When calcite-type AlBO3 is calculated with r2SCAN, the atomic volume is 7.9 Å³ per atom. In experiments on AlBO3 (R-3c), the volume is 7.91 Å³/atom (diffraction).
When MnFeRhGe in F-43m, No. 216 (ε_biax = -2.4% in the (111) plane) is calculated with LDA, the density of electronic states g(E) within roughly 0.2 eV on either side of the Fermi level is 0.615 states/eV per atom, the mean Fermi speed is 1.769 10⁵ m/s, the spin polarisation near the Fermi level is 92.93 %, the max. atomic spin moment ms is 2.802 μ_B, the spin-orbit-induced magnetic anisotropy energy (positive for an easy axis) is -0.035 meV/atom and the magnetocrystalline anisotropy energy density (positive for an easy axis) is -0.474 MJ/m³.
When KAuPSe3 in C2/m, No. 12 (+1.2% uniaxial strain parallel to [100]) is calculated with ωB97X, the theoretical smallest valence-to-conduction band gap at the same k-point is 6.542 eV. In experiments on unstrained KAuPSe3 (C2/m), the band gap is 1.93 eV (powder, 295 K, diffuse reflectance absorption edge).
We ran PBEsol on In2Ga3As4Sb in R3m and found that its atomic volume is 26.1 Å³ per atom.
We ran r2SCAN on Ba2LaAcO4I2 in Amm2 and found that its strong-absorption edge at α = 10 × 10⁴ cm⁻¹ is 4.926 eV, its reflectivity R(λ = 589 nm) is 12.45 %, its index of refraction at 589 nm is 2.090, its imaginary refractive index (589 nm) is 0.000, its index of refraction at 193 nm is 2.495 and its imaginary refractive index (193 nm) is 1.490.
We ran r2SCAN on CaCo2AsP in I4mm, No. 107 (remark: doubtful: it includes the strain energy of another functional's geometry) and found that its enthalpy of formation is -0.72 eV atom⁻¹.
We ran PBEsol on MnRu2Co in I4/mmm (remark: not the ground state) and found that its magnetic moment per atom is 0.19 μ_B/atom.
We ran HSE06 on BaTiO3 in P2_1/m, No. 11 and found that its theoretical VBM–CBM gap is 5.33 eV. Experiment gives BaTiO3 (tetragonal, P4mm) a band gap of 3.2 eV.
When TiCo2Sn in P4/mmm, No. 123 (ε_biax = -0.5% in the (001) plane) is calculated with LDA, the density of electronic states g(E) within roughly 0.2 eV on either side of the Fermi level is 0.972 states/eV per atom, the mean Fermi speed is 1.864 10⁵ m/s, the spin polarisation near the Fermi level is -22.97 % and the max. atomic spin moment ms is 0.618 μ_B. Experiment gives unstrained TiCo2Sn (Fm-3m) an ordered moment of 1.03 μB (for Co, Moment per Co).
When SrCdCr2O8 in I-4m2, No. 119 is calculated with HSE06, the theoretical density is 4.179 g/cm^3, the ⟨dNN⟩ is 1.763 Å, the unit cell dimension a is 7.319 Å, the c is 6.409 Å and the ⟨dNN⟩ (Cd site, 8-fold coordination) is 2.492 Å.
When Ga2SiO5 in Pnma, No. 62 is calculated with r2SCAN (remark: doubtful: the result may have an error that comes from the set-up or the analysis), the average first-shell bond length around the Ga site is 2.014 Å.
When ordered Mo0.5W0.5Pt2 in C2/m, No. 12 (ε_biax = +1.6% in the (100) plane) is calculated with HSE06, the density of electronic states g(E) within roughly 0.2 eV on either side of the Fermi level is 0.461 states/eV per atom.
When IrCo2PtSi4 in Pmmm, No. 47 (lattice parameters set to IrCo2NiSi4 values) is calculated with r2SCAN, the ⟨dNN⟩ is 2.451 Å and the ⟨dNN⟩ (Pt site, 14-fold coordination) is 2.632 Å.
When KNaPH in P3m1, No. 156 (+3% uniaxial strain parallel to [11-20]) is calculated with r2SCAN, the theoretical smallest valence-to-conduction band gap at the same k-point is 1.778 eV.
When LuCu2O4 in I4_1/a, No. 88 is calculated with BEEF-vdW, the magnetic moment per atom is 0.13 μ_B/atom.
We ran vdW-DF on Li3MoO3H3 in R3, No. 146 and found that its atomic volume is 10.6 Å³ per atom.
We ran vdW-DF-C09 on La2Ni2Au in Cmmm, No. 65 (ε_biax = -1.6% in the (001) plane) and found that its density of electronic states g(E) within roughly 0.2 eV on either side of the Fermi level is 0.801 states/eV per atom.
We ran PBEsol on Zr4SnC2Se in P-6m2, No. 187 (biaxially strained by -2.25% in the (0001) plane, cell otherwise fixed) and found that its density of electronic states g(E) within roughly 0.2 eV on either side of the Fermi level is 0.302 states/eV per atom, its E(ε) − E(0) is 18.82 meV/atom and its direction-averaged in-plane stress σip (positive for tension) is -8.509 GPa.
When USn3 in Pm-3m, No. 221 is calculated with PBEsol+U (remark: not the ground state), the theoretical VBM–CBM gap is 0.00 eV. Experimentally, it has a band gap of 0 eV (a metal, no gap).
We ran r2SCAN on Ta3NbN4 in Imm2 (-0.5% biaxial strain in the (010) plane) and found that its distance from niobium to the furthest atom in its first coordination sphere is 2.237 Å and its relative change in the (010) interplanar spacing is 0.177 %.
When SnS2 in R-3m, No. 166 (+2.4% uniaxial strain parallel to [1-100]) is calculated with HSE06+D3, the c is 18.38 Å, the theoretical density is 4.219 g/cm^3, the ⟨dNN⟩ is 2.553 Å, the shortest S–neighbor distance in the first coordination shell is 2.553 Å, the distance from sulfur to the furthest atom in its first coordination sphere is 2.593 Å and the mean lateral strain ε_lat is -0.553 %. When unstrained SnS2 (berndtite, P-3m1) is measured, the density is 4.5 g/cm³ (synthetic).
We ran MACE-MPA-0 (machine-learned potential) on AgSmS2 in R-3m, No. 166 and found that its modulus of rigidity (Hill average) is 15.33 GPa, its isotropic Young's modulus in the Voigt–Reuss–Hill (VRH) scheme is 42.21 GPa, its single-crystal elastic constant C11 is 105.8 GPa, its single-crystal elastic constant C12 is 49.89 GPa, its single-crystal elastic constant C13 is 39.49 GPa and its single-crystal elastic constant C33 is 64.35 GPa.
When HfV3Al2C2 in P3m1, No. 156 is calculated with PET-OMAD-S (machine-learned potential) (remark: without LO-TO splitting), the highest-frequency Γ mode without LO–TO splitting is 700 cm⁻¹.
When Pt in R-3m, No. 166 is calculated with HISS+SOC, the density of electronic states g(E) within roughly 0.2 eV on either side of the Fermi level is 1.033 states/eV per atom and the mean Fermi speed is 5.609 10⁵ m/s.